DFT results

Within SevenNet-0 (machine-learned potential), rhombohedral Br6CaIn2Pb (R3) (+1.5% strain applied along the [0001] axis) is found to have a V/N of 37.8 Å³ per atom. Within DFT (PBEsol), monoclinic ordered MnS0.75Se0.25 (Cm) (remark: not the ground state) is found to have a V/N of 21.4 Å³ per atom. tetragonal CoGe3La (I4mm) was studied in DFT-LDA, where its V/N equals 17.8 Å³ per atom. As measured, it has a volume of 18.67 Å³/atom (diffraction). Within r2SCAN+D3(BJ)-ATM, Sr3Lu4O9 (R32) is found to have a V/N of 15.2 Å³ per atom. Within SevenNet-l3i5+D3(BJ) (machine-learned potential), tetragonal BiI2LuO2 (P4mm) is found to have a V/N of 23.6 Å³ per atom. Within DFT (r2SCAN), orthorhombic B2FeMn (Amm2) ((001) biaxial strain, ε = +1.5%) is found to have a V/N of 8.5 Å³ per atom. Within DFT (PBEsol), monoclinic Al6As4GaP3 (C2/m) is found to have a V/N of 17.3 Å³ per atom. Within PET-OMAD-S (machine-learned potential), rhombohedral ordered ZnSe0.6Te0.4 (R3m) is found to have a V/N of 24.6 Å³ per atom. ZnSb2Te (R3m) was studied in SCAN+rVV10, where its V/N equals 30.6 Å³ per atom. Within HSE06+D3, HgB2C8N8 (P-3m1) is found to have a V/N of 16.7 Å³ per atom. Within PET-OMat-S (machine-learned potential), monoclinic AgAu3CsP2Rb (Cm) is found to have a V/N of 34.2 Å³ per atom. monoclinic GeO4Sr2 (P21/m) was studied in DFT (PBEsol), where its V/N equals 15.5 Å³ per atom. cubic ordered Sc3Ta0.5Nb0.5O (Fm-3m) was studied in DFT (r2SCAN), where its V/N equals 17.3 Å³ per atom. Within r2SCAN+D3(BJ)-ATM, monoclinic Al2Hf2O7 (C2/m) is found to have a V/N of 12.2 Å³ per atom. Within DFT (r2SCAN), InB3P2Sb2 (Cmm2) is found to have a V/N of 19.0 Å³ per atom. Rh3PdGa2 (P2/m) was studied in SevenNet-l3i5 (machine-learned potential), where its V/N equals 14.3 Å³ per atom.